DFT results

formula	symmetry	system	method	remark	result	experiment
CaZn3O4	Amm2	+1% biaxial strain in the (010) plane	DFT (LDA)	-	computed smallest direct gap 1.300 eV	-
bcc Na	-	-	DFT-PBEsol	-	bulk modulus 8 GPa	bulk modulus 6.2 GPa (298 K, isothermal)
YScGaN₃	No. 156	-	DFT-PBEsol	-	hole mass (harmonic mean over directions) 0.618 m_e	-
Hf₂Zr₃TaN₆	No. 156	-	DFT (LDA)	doubtful: it includes the strain energy of another functional's geometry	formation energy -2.02 eV/atom	-
CaCoV₃O₁₀	No. 2	-	PBE+U	-	net magnetic moment 0.00 μB/atom	-
Ge3Si3N8	R-3m	-	DFT-PBE	doubtful: it includes the strain energy of another functional's geometry	formation energy -0.41 eV/atom	-
RbAlH₄	No. 119	-	HSE06@PBE	-	computed band gap 4.93 eV	-
TiTaVSi₆	No. 3	[010] axis strained uniaxially by +3%	DFT-r2SCAN	-	volume 14.0 Å³/atom	-
LaBi₃O₈	No. 8	ε_biax = +3% in the (100) plane	vdW-DF2	-	computed band gap 0.72 eV	-
RuCo₃Si₄	No. 146	ε_biax = +3% in the (10-10) plane	DFT-PBE	-	density of states within about 0.2 eV of the Fermi level 0.479 states/eV per atom; spin polarisation near the Fermi level -54.93 %; largest spin moment on one atom 0.343 μB	-
HfZrBi₂Br₂	-	atomically thin sheet	DFT-PBEsol	-	density of states within about 0.2 eV of the Fermi level 0.506 states/eV per atom	-
breithauptite (NiSb)	No. 194	-	DFT-PBE	-	volume 17.7 Å³/atom	volume 17.22 Å³/atom (diffraction)
ordered Ga₀.₅Al₁.₅O₃	No. 148	R-3 ordering, 50% unlike pairs	DFT-PBEsol	-	formation energy -2.84 eV/atom	-
RbMnBi	No. 129	-	DFT (LDA)	-	computed band gap 0.37 eV	-
BiSe	No. 14	-	DFT (LDA)	-	bulk modulus 36 GPa	-
HgFI	No. 115	-	HSE06@PBE	-	computed band gap 1.42 eV	-